Calculated properties

Q: What does LDA give for intermetallic Be<sub>3</sub>MnCoZn<sub>3</sub> (No. 115)?
A: The formation energy is 0.0 eV/atom.

Task: estimate the EDIP (force field) result for 14H-SiC (-1.5% (10-10) biaxial strain).
Answer: atomic volume 10 A^3/atom
Measurements on unstrained SiC (P3m1) find a volume of 10.35 Å³/atom (diffraction).

Task: estimate the PBE result for InGaNSb (No. 160).
Answer: atomic volume 22 A^3/atom

Task: estimate the PBEsol result for Ta5Pt3Si8 (Pm) (+0.75% biaxial strain in the (001) plane).
Answer: electronic density of states near the Fermi level (within about 0.4 eV) 0.398 states/eV per atom, energy relative to the unstrained structure 1.218 meV/atom and avg. in-plane stress (+ = tension) 1.811 GPa

Q: What does optB88-vdW give for 3R-ScAgO<sub>2</sub>?
A: The C<sub>33</sub> is 332.8 GPa, the C<sub>44</sub> is 8.16 GPa and the Poisson's ratio (Voigt–Reuss–Hill average) is 0.376.

Q: What does PBE give for titanium chromium germanide (TiCr<sub>2</sub>Ge<sub>6</sub>) (No. 21) (-1.5% (001) biaxial strain)?
A: The cell length a is 4.755 Å, the cell parameter along the b axis is 8.187 Å, the c is 6.717 Å, the theoretical density is 7.464 g/cm3, the avg. NN distance r<sub>NN</sub> is 2.592 Å and the shortest bond length from Ge to its first coordination sphere is 2.567 Å.

Q: What does AM05 give for Li<sub>2</sub>AsBiO<sub>6</sub> (No. 146)?
A: The atomic volume is 11 A^3/atom.

Task: estimate the PBE result for Au3In2Bi (C2/m).
Answer: electronic density of states near the Fermi level (within about 0.2 eV) 0.407 states/eV per atom